Calculated properties

Crystal  Space group  Case  Theory  Remark  Highest optical phonon frequency at Γ [1/cm]  experiment
GaAl3N2P2  Cmm2  -  MACE-MPA-0 (machine-learned potential)  without LO-TO splitting  520  -
titanium dioxide(B)  C2/m  -  PBEsol  without LO-TO splitting  837  TiO2 (C2/m): highest zone-centre phonon = 857 cm⁻¹ (nanostructure, Raman spectroscopy)
InGa₅BAs₇  R3m  uniaxial [0001] strain of -1.5%  PBEsol  without LO-TO splitting  632  -
Au3NbSe2Te2  Cmm2  -  r2SCAN  without LO-TO splitting  274  -
Au-Ag compound Au₅Ag  Cmmm  uniaxial [010] strain of +0.5%  EAM (force field)  without LO-TO splitting  143  -
CV₂  P-3m1  uniaxial [0001] strain of +3%  PET-OMat-S (machine-learned potential)  without LO-TO splitting  660  -
sodium rubidium bismuth sulfide NaRbBi₂S₄  C2  -  r2SCAN  without LO-TO splitting  284  -
GeSi₃  P-4m2  biaxial ε_∥ = +0.75%, (001) plane  r2SCAN  without LO-TO splitting  490  Si0.75Ge0.25 (diamond-type random alloy, Fd-3m): highest zone-centre phonon = 502 cm⁻¹ (film, 300 K, Raman scattering)
BaLuB2O6  R-3  -  r2SCAN  without LO-TO splitting  1250  -
In₂Ga₂As₃Sb  P3m1  external pressure of 0.5 GPa  GAM  without LO-TO splitting  232  -
SnSb2Te4  R-3m  +2.4% biaxial strain in the (0001) plane, other dimensions held  rVV10  without LO-TO splitting  144  unstrained SnSb2Te4 (R-3m): highest zone-centre phonon = 160.9 cm⁻¹ (Raman scattering)
zirconium niobium gallium carbide ZrNbGaC  P-6m2  -  PBEsol  without LO-TO splitting  615  -